Compound & Symmetry & Case & measured & Functional & Remark & Result \\
\hline
In2GaPSb2 & Imm2 & +3.6% shear strain between [100] and [001] & - & PET-OMat-S (machine-learned potential) & - & frequency of the lowest Γ-point optical mode (negative values denote imaginary frequencies) 42.30 1/cm \\
WSeTe & - & nanosheet & - & PBEsol & - & ionization potential (IP) 4.9 eV \\
HfGeO4 & P-4m2 & - & HfGeO4 (I41/a): volume = 10.34 Å³/atom (diffraction) & PET-MAD-S 1.6 (machine-learned potential) & - & cell volume per atom 11 Å³/atom \\
HfSSe & P3m1, no. 156 & - & - & PET-MAD-S 1.6+D3(BJ) (machine-learned potential) & - & cell volume per atom 24 Å³/atom \\
TiV$_2$NbO$_8$ & Pmmm, no. 47 & +0.8% uniaxial strain along [100] & - & PBE & - & cell parameter a 2.980 Å; lattice parameter b 6.559 Å; unit cell dimension c 6.618 Å; D$_{calc}$ 4.758 g cm⁻³; average nearest-neighbor distance 1.978 Å; smallest first-neighbour distance of oxygen 1.969 Å \\
ordered Zr$_{0.25}$Ti$_{0.75}$O$_2$ & P2/m, no. 10 & -3% biaxial strain in the (100) plane & - & PBE & - & cell volume per atom 11 Å³/atom \\
ordered TaW$_{0.25}$Mo$_{0.75}$N$_2$ & C2/m, no. 12 & +2.25% biaxial strain in the (010) plane & - & PBEsol & - & cell volume per atom 10 Å³/atom \\
GeSi$_2$ & P3m1, no. 156 & - & - & GFN1-xTB (tight binding) & - & cell volume per atom 23 Å³/atom \\
ordered In$_{0.5}$Ga$_{0.5}$As & P3m1, no. 156 & on the lattice of InGaSb2 & - & PBE & - & stiffness matrix element C44 19.06 GPa \\
MoReSe$_4$ & P$\bar{6}$m2, no. 187 & at 6 GPa & - & LDA & - & calculated bandgap 0.0 eV \\
CaMg3 & I4/mmm & on the lattice of CaAg3 & - & r2SCAN & - & density of states within about 0.2 eV of the Fermi energy 0.592 states/eV per atom; average Fermi velocity 5.928 10⁵ m/s \\
Fe$_2$Co$_4$PbSi & R$\bar{3}$m, no. 166 & -0.5% biaxial strain in the (0001) plane & - & PET-OMat-S (machine-learned potential) & - & total energy per atom referenced to zero strain 0.507 meV/atom; average in-plane normal stress (+ tensile, − compressive) -1.280 GPa \\
KMn$_2$O$_3$ & R$\bar{3}$m, no. 166 & - & - & PBE+U & - & largest local spin magnetic moment μ$_{spin}$ 4.600 μ_B \\
ordered Mg$_{0.5}$Zn$_{0.5}$O & Pmmn, no. 59 & - & - & r2SCAN & - & cell volume per atom 10 Å³/atom \\
Cs3IBr2 & P-6m2 & - & - & PBE & - & calculated minimum vertical band gap 3.717 eV \\
Li$_3$LaBi$_2$ & P$\bar{3}$m1, no. 164 & -1% biaxial strain in the (0001) plane & - & RPBE & - & frequency of the lowest Γ-point optical mode (negative values denote imaginary frequencies) 59.29 1/cm \\
Ga$_2$CS & R3m, no. 160 & - & - & MACE-MPA-0 (machine-learned potential) & - & cell volume per atom 16 Å³/atom \\
Ga$_6$NP$_2$As$_3$ & P3m1, no. 156 & - & - & PBEsol & - & E$_{form}$ -0.2 eV/atom \\
ordered W$_{0.25}$Mo$_{0.75}$Se$_2$ & P$\bar{6}$m2, no. 187 & - & - & optB88-vdW & doubtful: it includes the strain energy of another functional's geometry & E$_{form}$ -0.6 eV/atom \\
Sn$_3$Si$_4$Ge$_7$ & R3m, no. 160 & +0.8% biaxial strain in the (0001) plane & - & PBE & - & cell parameter a 4.178 Å; unit cell dimension c 70.99 Å; D$_{calc}$ 4.536 g cm⁻³; average nearest-neighbor distance 2.501 Å; smallest first-neighbour distance of silicon 2.417 Å; maximum distance from Si to its first-shell neighbors 2.520 Å \\
monoclinic LiVO3 & C2/c & - & band gap = 3.1 eV (powder, 295 K, diffuse reflectance) & PBEsol & - & calculated minimum vertical band gap 3.182 eV \\
InGaP2 & P3m1 & - & - & PBEsol & - & cell parameter a 3.986 Å; unit cell dimension c 6.593 Å; D$_{calc}$ 4.512 g cm⁻³; average nearest-neighbor distance 2.405 Å; smallest first-neighbour distance of indium 2.493 Å; maximum distance from In to its first-shell neighbors 2.544 Å \\
argutite (GeO$_2$) & - & - & band gap = 4.68 eV (rutile, 10 K, optical absorption) & HSE06@PBE & - & calculated bandgap 3.0 eV \\
ordered HgS$_{0.75}$Se$_{0.25}$ & R$\bar{3}$m, no. 166 & at 1.5 GPa & - & PBE & - & calculated bandgap 0.0 eV \\